- Zn2InGaO5 (P63/mmc): HSE06 calculated least direct gap 3.07 eV, density 6.20 g/cm³, energy above competing phases 13 meV/atom [lab value: band gap 3.23 eV (powder, optical gap)]
- Mg3MnTe4 (P-3m1, no. 164): HSE06 calculated least direct gap 1.73 eV, calculated band gap with spin-orbit coupling 1.37 eV
- ErCu3S3 (R-3): HSE06 (remark: 4f levels left out) calculated least direct gap 2.53 eV
- In3GaO6 (Ia-3, no. 206): HSE06 calculated least direct gap 2.82 eV
- tristrontium aluminate (I4/mmm, no. 139): HSE06 calculated least direct gap 3.90 eV, density 4.85 g/cm³, energy above competing phases 56 meV/atom [lab value: Sr3Al2O6 (Pa-3): band gap 6.3 eV]
- CoTeO4 (P21/c, no. 14): r2SCAN calculated least direct gap 0.39 eV [lab value: band gap 2.42 eV (dirutile-type monoclinic, optical absorption spectroscopy)]
- Mn3O4 (I41/amd): HSE06 calculated least direct gap 2.81 eV
- diindium pentatelluride (C2/m, no. 12): HSE06 calculated least direct gap 1.59 eV
- lithium antimonate (R-3, no. 148): HSE06 calculated least direct gap 4.76 eV, calculated band gap with spin-orbit coupling 4.59 eV
- Sr2Ca(BO3)2 (C2/c): HSE06 calculated least direct gap 6.41 eV
- Mg4CdSe5 (P3m1, no. 156): HSE06 calculated least direct gap 2.58 eV
- YSbS3 (P21/m): HSE06 calculated least direct gap 1.96 eV